First-principles data

DFT (r2SCAN) gives Sn2CdSe2Te (#156) (ε_biax = -1.5% in the (0001) plane) an atomic volume of 27 Å³ per atom.

SevenNet-l3i5 (machine-learned potential) gives LuTeCl (#129) (remark: without LO-TO splitting) a highest phonon wavenumber at q = 0 (without LO–TO splitting) of 250 cm-1.

RPA@r2SCAN gives CaNaRbH4 (#107) a heat of formation of -0.3 eV per atom.

DFT-LDA gives Sr2Sb2O2S3 (#12) (ε_biax = -1.2% in the (001) plane) a theoretical VBM–CBM gap of 1.1 eV. In the lab, unstrained Sr2Sb2O2S3 (P21/c) shows a band gap of 2.44 eV (powder, diffuse reflectance).